Crystal & Symmetry & Case & Method & Remark & Result & measured \\
\hline
BeSe & P42/mnm, no. 136 & - & r2SCAN0 & - & calculated band gap 4.72 eV & BeSe (F-43m): band gap 4.2 eV \\
Cu2SiSrTe4 & I222, no. 23 & - & GGA-PBEsol & doubtful: it relaxed to a cell whose proportions differ from the given one's by over 8% & volume per atom 27.5 Å^3/atom & - \\
Ba3B2Ti3O12 & P-62m & - & MGGAC & - & calculated minimum vertical band gap 3.303 eV & - \\
P2Pd2Sr & I4/mmm, no. 139 & - & SOGGA & - & E_f -0.90 eV atom⁻¹ & - \\
AgGeSb & P63mc, no. 186 & - & GGA-PBEsol & - & K_0 69 GPa & - \\
Rb2AgInBr4 & P2/m & - & GGA-PBEsol & doubtful & effective mass of electrons 0.67 m_e & - \\
Ca2Hf3O8 & C2/m, no. 12 & shear strain of +2.25% between the [100] and [010] directions & GGA-PBEsol & - & strain energy per atom 0.735 meV per atom; shear stress τ 0.752 GPa & - \\
Al4CaCuGe2 & R-3m, no. 166 & - & GGA-PBEsol & - & electronic density of states near the Fermi level (within about 0.2 eV) 0.207 states/eV per atom; arithmetic mean of the Voigt and Reuss shear moduli 47.34 GPa; VRH Young's modulus 116.6 GPa; elastic constant C11 151.1 GPa; elastic constant C12 45.55 GPa; elastic constant C13 36.19 GPa & - \\
Al3Cu4Rh & P3m1, no. 156 & - & r²SCAN & - & volume per atom 13.2 Å^3/atom & - \\
BiGe2S5Sb & R3m, no. 160 & - & r2SCAN+rVV10 & without LO-TO splitting & highest-frequency Γ mode without LO–TO splitting 291 1/cm & - \\
PbO2 & C2/m & at 3 GPa & N12 & - & volume per atom 14.0 Å^3/atom & PbO2 (P42/mnm) at ambient pressure: volume 13.88 Å³/atom (diffraction) \\
AlRu3TaZn & I4/mmm, no. 139 & - & MACE-MPA-0 (machine-learned potential) & - & K_0 202 GPa & - \\
Rb4GaBr5 & I4 & - & HSE & - & volume per atom 40.7 Å^3/atom & - \\
Al2HfO5 & C2/c & - & r2SCAN+D3(BJ)-ATM & doubtful & effective mass of electrons 1.12 m_e & - \\
Al2InN5Sc2 & Imm2, no. 44 & - & PET-OMAD-S (machine-learned potential) & - & volume per atom 12.8 Å^3/atom & - \\
TaW5 & Cmmm, no. 65 & under an applied pressure of 3 GPa & HSE & - & electronic density of states near the Fermi level (within about 0.2 eV) 0.262 states/eV per atom & - \\